Calculated properties

| crystal | symmetry | case | method | remark | result | experiment |
|---|---|---|---|---|---|---|
| hexagonal LaPd₂Al₃ | P6/mmm | lithium at the palladium position (LiPd), 1/12 substitution | DFT-PBEsol | - | density of states within about 0.4 eV of the Fermi level 0.466 states/eV per atom | - |
| monoclinic sodium manganate(VII) (NaMnO₄) | P2₁/c | - | DFT (r2SCAN) | - | lattice constant a 5.681 Å; lattice constant b 8.347 Å; lattice constant c 8.904 Å | a = 5.73 Å (single crystal, single-crystal X-ray diffraction, on the paper's own axes) |
| rhombohedral Sc₇NiCl₁₂ | R3̄ | neutral scandium self-interstitial (Scᵢ), cell size N_atoms = 40 | DFT-PBEsol | doubtful | net spin moment of the cell 0.000 μB; largest spin moment on one atom 0.000 μB | - |
| monoclinic Ca₄PtAu | C2/c | (001) surface plane, t_film = 10.9 Å | DFT-PBEsol | - | surface energy 0.75 J/m2 | - |
| hexagonal BaZnGa | P6̄m2 | neutral vacant gallium site (VGa), 24-atom supercell, referenced to the pure elements | WC | doubtful: it includes the strain energy of another functional's geometry | formation energy 1.73 eV | - |
| BaPdO3 | P63mc | - | DFT (LDA) | doubtful: it includes the strain energy of another functional's geometry | formation energy -1.85 eV/atom | - |
| orthorhombic PbCd₃Se₃Te | Pmm2 | iodine at the tellurium position (ITe), 1/4 substitution | DFT-PBEsol | - | substitution energy 0.60 eV | - |
| scandium oxide bromide (ScOBr) | - | neutral antisite scandium on the bromine sublattice (ScBr) in a sheet, cell size N_atoms = 24 | hybrid DFT (HSE06) | doubtful | electron affinity 2.62 eV | - |
| TiSi2C3 | Cm | Al substituting for Si (site 1 of 4), 1 in 16 | DFT (r2SCAN) | - | lattice constant a 16.65 Å; lattice constant b 3.185 Å; lattice constant c 5.100 Å; mean distance from the doped site to its 4 nearest neighbours 2.024 Å; change in volume per atom 0.580 % | - |
| monoclinic Sn₆GeSi₅ | Pm | antimony at the silicon position (SbSi) (site 3 of 5), 1/10 substitution | SG4 | doubtful: it includes the strain energy of another functional's geometry | substitution energy 0.29 eV | - |
| Sn3S4Se2 | R3 | sheet, 3 layers | GW (G0W0 from r²SCAN) | - | calculated smallest direct gap 2.453 eV | - |
| orthorhombic CsH₂I | Pmmn | tellurium at the iodine position (TeI), 1/8 substitution | rSCAN | - | net spin moment of the cell 1 μB; largest spin moment on one atom 0.442 μB | - |
| rhombohedral ordered In₀.₅Ga₀.₅P | R3m | - | DFT-PBEsol | - | calculated widest gap near the Fermi level 0.669 eV; calculated gap between filled and empty levels 0.669 eV | In0.5Ga0.5P (phase not stated): band gap 1.8 eV |
| HfZrBiSb | - | (112̄0) surface slab, ca. 10 Å thick, outermost bismuth exchanged for tin | DFT-PBEsol | - | mean distance to the nearest neighbour 2.815 Å; height between the outermost atoms 8.792 Å; distance from a replaced site to the nearest atom of the rest of the film 2.859 Å | - |
| ScTiGe₄ | - | (010) surface slab, ~9 Å thick, indexed on the ordered crystal's axes | optB88-vdW | - | density of states within about 0.2 eV of the Fermi level 0.668 states/eV per atom | - |
| tetragonal Y₂Ru₃CoSi₄ | P4̄m2 | - | HISS | - | density of states within about 0.4 eV of the Fermi level 0.293 states/eV per atom | - |
| In7As4Sb3 | R3 | - | DFT (r2SCAN) | - | formation energy -0.32 eV/atom | - |
| triclinic Sn₇Ge₃Si₄ | P1 | neutral vacant silicon site (VSi) (site 1 of 4), cell size N_atoms = 42 | DFT-PBEsol | - | largest shift of a host atom 1.986 Å | - |
| orthorhombic LaPt₃Au | Imm2 | - | DFT-PBEsol | - | density 15.93 g/cm³; mean distance to the nearest neighbour 2.654 Å; lattice constant a 4.630 Å; lattice constant b 6.317 Å; lattice constant c 6.566 Å; mean distance from Au to its 9 nearest neighbours 2.892 Å | - |
| triclinic ordered Cd₀.₈Hg₀.₂Se₀.₂Te₀.₈ | P1 | gallium at the cadmium position (GaCd) (site 4 of 4), 1/12 substitution | MACE-MPA-0 (machine-learned potential) | - | substitution energy 0.60 eV | - |
| Pb2OClI | C2/m | N substituting for O, 1 in 6 | hybrid DFT (HSE06) | doubtful: it includes the strain energy of another functional's geometry | substitution energy 4.74 eV | - |
| tetragonal Li₂BeSiTe₄ | I4̄ | sodium at the lithium position (NaLi) (site 1 of 2), 1/8 substitution | hybrid DFT (HSE06) | - | calculated widest gap near the Fermi level 2.239 eV; calculated gap between filled and empty levels 2.239 eV | - |
| monoclinic barium silicide (BaSi₂) | C2/m | (010) surface plane, t_film = 6.3 Å | hybrid DFT (HSE06) | doubtful: it includes the strain energy of another functional's geometry | surface energy 0.55 J/m2 | - |
| HfZrTiPd4As4 | Pm | Sc substituting for Zr, 1 in 4 | DFT (r2SCAN) | - | substitution energy -0.31 eV | - |
| rhombohedral Ge₅Si | R32 | - | DFT (r2SCAN) | - | lattice constant a 6.865 Å; lattice constant c 19.66 Å | - |
| SrCaTe4 | P4/nbm | - | DFT-PBEsol | - | calculated band gap 0.00 eV | - |
| orthorhombic LaY₃As₄ | Cmmm | neutral antisite yttrium on the lanthanum sublattice (YLa), 32-atom supercell, referenced to the pure elements | PET-OMAD-S (machine-learned potential) | - | formation energy -0.48 eV | - |
| Ba3Rh | Cmcm | - | hybrid DFT (HSE06) | - | calculated band gap 0.00 eV | - |
| triclinic ordered Cd₀.₂Hg₀.₈Se₀.₆S₀.₄ | P1 | - | DFT (r2SCAN) | - | energy of mixing from CdHg4Se5 and CdHg4S5 in the I-4 structure 4.952 meV/atom | - |
| monoclinic BaSiSe₃ | C2/m | (001) surface plane, t_film = 16.0 Å | hybrid DFT (HSE06) | - | mean distance to the nearest neighbour 2.456 Å; distance between the film's outermost nuclei 13.59 Å; shortest distance between two atoms 2.204 Å | - |
| tetragonal MnGaSi | I4/mmm | (110) surface plane, t_film = 8.3 Å | DFT (r2SCAN) | doubtful | surface energy 1.38 J/m2 | - |
| tetragonal Cr₄Ga | I4/m | vanadium at the chromium position, V doping level: 5% | r²SCAN+rVV10 | doubtful: the average over energy may be far from the value at the Fermi level itself, and can even change the other way | density of states within about 0.4 eV of the Fermi level 0.648 states/eV per atom | - |